Calculated properties

At the DFT (PBEsol) level, beta-stannous fluoride (P2_12_12_1, orthorhombic) shows a cell length b of 5.231 Å, a c-axis length of 8.189 Å, a crystallographic density Dx of 5.061 g/cm³, an average nearest-neighbor distance ⟨dNN⟩ of 2.126 Å and a minimum pair distance r_min around Sn sites of 2.121 Å. In experiments on SnF2 (P212121), a = 4.989, b = 5.139, c = 8.478 Å (diffraction, on the paper's own axes). In experiments on SnF2 (monoclinic, C2/c), the density is 4.8749 g/cm³ (single crystal, 293 K, buoyancy).

According to DFT (PBEsol), BaCaCd2Si2 (Pmm2, orthorhombic) (remark: doubtful) has a cell length b of 4.629 Å, a c-axis length of 7.699 Å and an average Cd-site bond length (3 nearest neighbors) of 2.570 Å.

According to DFT (PBEsol), Na3SbAs2I2 (Fmm2, orthorhombic) (remark: doubtful) has a cell length b of 12.87 Å.

According to DFT (PBEsol), BVO4 (Cmmm, orthorhombic) (remark: doubtful) has a cell length b of 6.519 Å.

At the r2SCAN meta-GGA level, WMoO6 (P21) (+1.5% uniaxial strain along [100]) (remark: doubtful: the cells may differ in a second way, such as a distortion that only some of them made, so their differences needn't come from the stated change) shows a cell length b of 7.552 Å, a c-axis length of 7.337 Å and a mean ε_trans of -0.537 %.

At the DFT (PBEsol) level, Sr2BiTaO6 (Amm2, orthorhombic) (at 4.5 GPa) (remark: doubtful) shows a cell length b of 6.230 Å and a longest Bi–neighbour distance in the first coordination sphere of 2.301 Å.

At the DFT (PBE) level, CaFeOS (Cmcm) (remark: doubtful) shows a cell length b of 12.08 Å.

According to DFT (PBEsol), a 2D slab of BaSnO2 (remark: doubtful) has a cell length b of 11.53 Å and an average Ba-site bond length (4 nearest neighbors) of 2.503 Å.

According to DFT (PBEsol), CdCoO2 (Pmc2_1, orthorhombic) (antiferromagnetic order between adjacent (001) planes) (remark: doubtful) has a cell length b of 5.926 Å and a c-axis length of 5.512 Å.

At the DFT (PBE) level, α-BiB3O6 (C2) (+2.25% biaxial strain in the (100) plane) (remark: doubtful) shows a cell length b of 5.702 Å. Experimentally, BiB3O6 (monoclinic, C2) has a = 7.116, b = 4.993, c = 6.508 Å (crystal structure from earlier work, on the paper's own axes).

At the r2SCAN meta-GGA level, TaNbO5 (P2/m, monoclinic) shows a cell length b of 3.557 Å, a crystallographic density Dx of 4.869 g/cm³, an average nearest-neighbor distance ⟨dNN⟩ of 1.856 Å, a cell angle beta (conventional cell) of 90.05 deg and a longest O–neighbour distance in the first coordination sphere of 1.924 Å.

At the r2SCAN meta-GGA level, lepidocrocite (HFeO2) (Cmcm, orthorhombic) (at 10 GPa) (remark: not the ground state; doubtful: the cell's symmetry or starting geometry may have kept it from a lower structure) shows a cell length b of 11.36 Å, a crystallographic density Dx of 4.468 g/cm³, an average nearest-neighbor distance ⟨dNN⟩ of 1.579 Å and a volumetric strain of -5.763 %. In the lab, HFeO2 (Cmcm) shows a = 3.08, b = 12.5, c = 3.87 Å (295 K, on the paper's own axes). In the lab, HFeO2 (lepidocrocite, Cmcm) at ambient pressure shows a density of 4.09 g/cm³ (specific gravity).